r²SCAN+D3(BJ) run on GaS (R-3m), at a pressure of 2 GPa finished: V/N = 20.5 A^3/atom [experimental value: GaS (P63/mmc) at ambient pressure: volume 21.57 Å³/atom (diffraction)]
rev-vdW-DF2 run on Bi₃SbTe₆ (R-3m), at a pressure of 4 GPa finished: V/N = 31.4 A^3/atom
rev-vdW-DF2 run on UNI (P4/nmm) (remark: doubtful) finished: density of states within about 0.2 eV of the Fermi energy = 1.382 states/eV per atom, spin polarization P close to the Fermi level = 99.93 %
mBJ run on Al₃ZnAsTe₄ (P1) finished: hole effective mass m_h* harmonically averaged over directions = 0.407 m_e
MACE-MPA-0 (machine-learned potential) run on Cd₂Pb₄Se₃Te₃ (Cm), at a pressure of 1.5 GPa finished: V/N = 29.4 A^3/atom
HSE06 run on MnNiSeS3 (Cm) finished: maximum spin magnetic moment on a single atom = 3.320 μ_B
r²SCAN run on Al₆VTa (Cmmm) finished: ρ = 5.428 g/cm^3, average nearest-neighbor distance ⟨d_NN⟩ = 2.661 angstrom, a-axis lattice constant = 5.365 angstrom, cell parameter along the b axis = 16.08 angstrom, lattice parameter c = 8.380 angstrom
r²SCAN run on Lu₅Se₄O (I4/mmm) finished: formation energy = -1.90 eV atom⁻¹
HSE06 run on Au₂AgCsSe₂ (C2/m), under biaxial strain of +1.6% in the (001) plane, other dimensions fixed finished: average nearest-neighbor distance ⟨d_NN⟩ = 2.689 angstrom, shortest Ag–neighbor distance in the first coordination shell = 2.528 angstrom, longest Ag–neighbour distance in the first coordination sphere = 2.528 angstrom
PBEsol run on Ni₂Co₃Fe₃ (Fmmm) finished: density of states within about 0.2 eV of the Fermi energy = 0.966 states/eV per atom, spin polarization P close to the Fermi level = -43.43 %, maximum spin magnetic moment on a single atom = 2.596 μ_B
PBEsol run on HfTa₃O₈ (Cmmm) (remark: doubtful: the cells may differ in a second way, such as a distortion that only some of them made, so their differences needn't come from the stated change) finished: density of states within about 0.4 eV of the Fermi energy = 0.888 states/eV per atom
MACE-MPA-0 (machine-learned potential) run on ScInTeS5 (P1) finished: minimum optical phonon frequency ω_min at the Γ point (imaginary modes negative) = 43.71 cm⁻¹
MACE-MPA-0 (machine-learned potential) run on Ni₃Co₇ (C2/m) finished: bulk modulus B_0 = 219 GPa
AM05 run on PbGe₂Si₅ (Pmm2), at a pressure of 2 GPa finished: calculated energy gap = 0.00 eV
PBEsol run on YMn2SnSi (I4mm), +1% uniaxial strain along [110] finished: calculated energy gap = 0.00 eV
PBEsol run on Ruddlesden-Popper SnBa₂O₄ finished: G_VRH = 54.65 GPa, Young's modulus (Voigt–Reuss–Hill average) = 140.6 GPa, elastic constant C11 = 195.0 GPa, elastic constant C12 = 53.18 GPa, elastic constant C13 = 72.54 GPa
r²SCAN run on YLiPo₂ (R-3m) finished: calculated minimum direct band gap = 2.183 eV
r²SCAN+rVV10 run on MoS₃ (Pnma), -1.2% equibiaxial strain in (001) finished: CBM effective mass = 1.18 m_e
PBEsol+SOC run on ordered Be₂Hf₀.₂₅Zr₀.₇₅ (Fmmm) finished: density of states within about 0.4 eV of the Fermi energy = 0.673 states/eV per atom
LDA run on AlSrB₂O₆ (R-3), at a pressure of 8 GPa finished: calculated energy gap = 0.00 eV
r²SCAN run on PtIrMnMg (F-43m) (remark: not the ground state) finished: Debye characteristic temperature from elastic data = 320.2 K
r²SCAN+rVV10 run on VTe₂ (P6₃mc), under biaxial strain of +2.25% in the (0001) plane, other dimensions fixed (remark: doubtful) finished: total energy per atom referenced to zero strain = 7.489 meV per atom, mean in-plane stress (negative in compression) = 1.945 GPa
vdW-DF-cx run on CSe₂ (Pnma) finished: calculated minimum direct band gap = 2.362 eV
SevenNet-l3i5 (machine-learned potential) run on HfNb3In2 (P1) finished: V/N = 20.1 A^3/atom